Calculations on stibnite Sb2S3 [Pnma] with OFR2 (remark: without LO-TO splitting) yield a top zone-centre optical mode of 335 cm^-1.

With DFT-LDA, we obtain for cubic perovskite EuTiO3 a ΔH_f of -3.55 eV/atom.

Calculations on InSb2S4Cl [#12] with r2SCAN meta-GGA yield an atomic volume of 25.2 Å³/atom. When it is measured, the volume is 24.32 Å³/atom (293 K, diffraction).

Calculations on scheelite-type LiGdF4 with r2SCAN meta-GGA yield a stiffness matrix element C33 of 163 GPa and a stiffness matrix element C44 of 38.5 GPa.

With HSEsol, we obtain for wolframite-type NiWO4 a spin moment of nickel of 1.70 μB. In experiments on it, the ordered moment is 2.25 μB (for Ni, by neutron diffraction, on a single crystal).

Calculations on bixbyite Y2O3 with MS2 yield a lattice parameter a of 10.591 Å. In experiments on it, a = 10.6 Å (bixbyite, phase in directionally solidified NiO-Y2O3 eutectic, X-ray diffraction).

With r2SCAN meta-GGA, we obtain for Co2FeSi [#225] a ΔH_f of -0.42 eV/atom. Experiment gives it a formation enthalpy of -154 kJ/mol, or -0.398 eV/atom (powder, 298 K, high-temperature direct synthesis calorimetry).

Calculations on CdCl2 [#166] with r2SCAN meta-GGA yield a lattice parameter a of 3.858 Å and a lattice constant c of 18.213 Å. Measurements on it find a = 3.86, c = 17.5 Å (C19).

Calculations on cubic Sc2O3 [#206] with revTPSS yield an atomic volume of 12.0 Å³/atom. Experimentally, it has a volume of 11.96 Å³/atom (diffraction).

Calculations on EuCd2P2 [P-3m1] with r²SCANh yield a lattice parameter a of 4.332 Å and a lattice constant c of 7.164 Å. Experimentally, it has a = 4.324, c = 7.179 Å (powder X-ray diffraction).

Calculations on LaB4 [#127] with optB86b-vdW yield an atomic volume of 11.1 Å³/atom. Measurements on it find a volume of 11.21 Å³/atom (diffraction).

With PBEsol with ACBN0's U's, we obtain for CsYHgSe3 [#63] (r2SCAN+rVV10 optimized structure) a calculated band gap of 2.14 eV. In experiments on it, the band gap is 2.54 eV (single crystal, (001) face, single-crystal optical absorption).

With PBE0, we obtain for zircon GdVO4 (remark: in its own antiferromagnetic order) a magnetic moment per atom of 0.00 μ_B/atom.

With HSE06 hybrid DFT, we obtain for cubic BaTiO3 an atomic volume of 12.6 Å³/atom. Measurements on it find a volume of 13.14 Å³/atom (298 K, diffraction).

Calculations on wurtzite CdSe [#186] with optB86b-vdW yield an atomic volume of 28.9 Å³/atom. In the lab, it shows a volume of 28.05 Å³/atom (diffraction).

Calculations on HgSb4S8 [C2/c] with BEEF-vdW yield a calculated direct gap E_g^dir of 1.76 eV.

With r²SCAN, harmonic, we obtain for K3YF6 [P21/c] a highest Γ-point phonon frequency including LO-TO splitting of 470 cm^-1.

Calculations on BSb [F-43m] with vdW-DF2 yield a lattice parameter a of 5.387 Å.

Calculations on columbite CoNb2O6 with BLYP (remark: of the electrons alone, at long wavelengths) yield an index of refraction (n) of 2.67 and a birefringence magnitude of 0.251.

Calculations on chalcopyrite ZnGeP2 [I-42d] with PBEsol, harmonic, on the crystal relaxed again in that (remark: without LO-TO splitting) yield a top zone-centre optical mode of 387 cm^-1. As measured, ZnGeP2 (I-42d) has a highest zone-centre phonon of 399 cm⁻¹ (optical phonon spectroscopy).

With r²SCAN+D4, we obtain for α-Ti3AlC2 a ΔH_f of -0.90 eV/atom.

Calculations on cubic Laves phase LaRu2 with r2SCAN meta-GGA yield a spin moment of lanthanum of 0.03 μB and a spin moment of ruthenium of 0.17 μB.

With r²SCAN+D3, we obtain for GdRh2Si2 [#139] (remark: in its own antiferromagnetic order) a magnetic moment per atom of 0.00 μ_B/atom.

Calculations on sillenite-type Bi12TiO20 with optB86b-vdW yield an atomic volume of 16.0 Å³/atom. In experiments on Bi12TiO20 (I23), the volume is 16.09 Å³/atom (293 K, diffraction).

With r²SCAN+D3, we obtain for orthorhombic ZnSiN2 an atomic volume of 10.2 Å³/atom.

With rVV10, we obtain for 1T-VSe2 a stiffness matrix element C33 of 46.8 GPa, a stiffness matrix element C44 of 13.9 GPa and a stiffness matrix element C66 of 42.6 GPa.

With PBE+D3, we obtain for FeSi-type ReSi a lattice parameter a of 4.755 Å. As measured, it has a = 4.775 Å (FeSi type).

Calculations on Rh2S3 [#60] with revPBE yield an atomic volume of 16.2 Å³/atom. As measured, Rh2S3 (Pbcn) has a volume of 15.54 Å³/atom (diffraction).

Calculations on HfAu2 [#139] with DFT (PBEsol) yield a ΔH_f of -0.61 eV/atom.

Calculations on α-Ta5Si3 [#140] with vdW-DF2 yield an atomic volume of 16.8 Å³/atom. As measured, Ta5Si3 (I4/mcm) has a volume of 15.44 Å³/atom (diffraction).

Calculations on delafossite CoPdO2 [R-3m] with HSE06+D3 yield an atomic volume of 9.9 Å³/atom.

With r²SCAN-L, we obtain for Nb2CAs MAX phase [P63/mmc] (remark: the same as without the splitting, since it is a metal in r²SCAN-L) a highest Γ-point phonon frequency including LO-TO splitting of 588 cm^-1.